As measured, CeGa6 (P4/nbm) has a volume of 20.07 Å³/atom (diffraction).
Q: What does DFT (r2SCAN) give for the Ce-Ga compound CeGa₆ (P4/nbm, #125)?
A: The volume is 20 Å³ per atom.

Q: What does DFT (r2SCAN) give for VMn2Ir (Fm-3m)?
A: The mean Bader charge (V) is 0.82 e, the mean Bader charge (Mn) is 0.45 e and the mean Bader charge (Ir) is -1.73 e.

Q: What does DFT (r2SCAN) give for the Nb-Al compound Nb₅Al₃ (I4/mcm, #140)?
A: The states at the Fermi level per eV per atom of its element (Nb 4d) is 0.73 and the states at the Fermi level per eV per atom of its element (Al 3p) is 0.15.

Task: estimate the DFT (r2SCAN) result for Zr₄SiC₂P (P6̄m2, #187).
Answer: permittivity at 633 nm (ε1) -3.2 and permittivity at 633 nm (ε2) 19

Task: estimate the DFT (r2SCAN) result for the Ca-Au-In compound CaAuIn (P6̄m2, #187).
Answer: resistivity times mean free path along worst axis 14.9 ×10⁻¹⁶ Ω m²

Q: What does DFT (r2SCAN) give for zinc manganese sulfide (ZnMn₄S₈) (F4̄3m, #216)?
A: The interband ε2 (3 eV) is 8.0 and the interband ε2 (5 eV) is 5.7.

Task: estimate the DFT (r2SCAN) result for palladium copper phosphide (Pd₂CuP) (Pnma, #62).
Answer: unscreened plasma energy of free electrons 3.67 eV, least unscreened plasma energy over polarisations 3.10 eV, lowest plasmon 16.75 eV, plasmonic quality −ε1/ε2 at 633 nm 0.15, sunlight absorbed by an opaque piece 43 % and daylight through a 10 nm film 32 %

Q: What does DFT (r2SCAN) give for the 119Sn Mössbauer spectrum of Na6ZnSn2 (C2/m)?
A: The isomer shift against CaSnO3 or SnO2 (Sn) is 1.93 mm/s, the quadrupole splitting (Sn) is 0.27 mm/s, the field gradient Vzz (Sn) is -3.23 ×10²¹ V/m² and the field gradient's asymmetry (Sn) is 0.25.

Task: estimate the DFT (r2SCAN) result for the Sc-Zr-Ru compound ScZr₂Ru (P4mm, #99).
Answer: electrons per atom (filled shells, Sc 3d) 1.7, band centre from the Fermi level (filled shells, Sc 3d) -1.89 eV, electrons per atom (filled shells, Zr 4d) 3.1, band centre from the Fermi level (filled shells, Zr 4d) -1.58 eV, electrons per atom (filled shells, Ru 4d) 7.5 and band centre from the Fermi level (filled shells, Ru 4d) -2.46 eV

Q: What does DFT (r2SCAN) give for TaFeIrAl (F-43m)?
A: The formation energy is -0.6 eV per atom.

Task: estimate the DFT (r2SCAN) result for the Mn-Cu-Au compound MnCu₄Au₃ (Pmma, #51).
Answer: sizes of spin moments (with spin-orbit coupling, Mn) 4.10 μB

Q: What does DFT (r2SCAN) give for the Y-Fe-In compound Y₁₂Fe₆In (Im3̄, #204)?
A: The volume is 25 Å³ per atom.